Simulation summary

Calculations on ZrTa₃Ge₂ (Fmm2) with DFT (r2SCAN) yield a volume of 17.4 Å³/atom.
Calculations on Co₆SiSb (P4/mmm) (-2.25% axial strain along [001] at fixed cross-section) with DFT-PBEsol yield an energy relative to the unstrained cell of 6.105 meV/atom and a uniaxial stress, positive in tension of -7.613 GPa.
Calculations on ordered SnTe₀.₂₅S₁.₇₅ (P3m1) with MACE-MPA-0+D3(BJ) (machine-learned potential) yield an energy of formation of -0.47 eV/atom.
Calculations on Li₂PbGeS₃Se (Cmm2) (ordering with Cm symmetry, 44% of pairs unlike) with hybrid DFT (HSE06) yield an energy relative to the Cm order with 50% unlike pairs of 2.180 meV/atom.
Experiment gives NaTaO3 (Pm-3m) a volume of 12.15 Å³/atom (diffraction). With PBEsol+U, we obtain for cubic NaTaO₃ (Pm3̄m) a volume of 12.3 Å³/atom.
Calculations on TiGe (P4/mmm) with SG4 (remark: doubtful: the cell is unstable against strain in DFT) yield an elastic constant C11 of 218.4 GPa, an elastic constant C12 of 66.64 GPa, an elastic constant C13 of 98.73 GPa, an elastic constant C33 of 226.7 GPa and an elastic constant C44 of 40.21 GPa.
Calculations on In₃GaAl₂As₅P (Cm) with DFT-PBEsol yield a volume of 24.9 Å³/atom.
With SevenNet-l3i5 (machine-learned potential), we obtain for UWN4 (P4/mmm) (+1.5% biaxial strain in the (001) plane) a lowest optical phonon at the zone centre (negative if imaginary) of -223.6 cm⁻¹.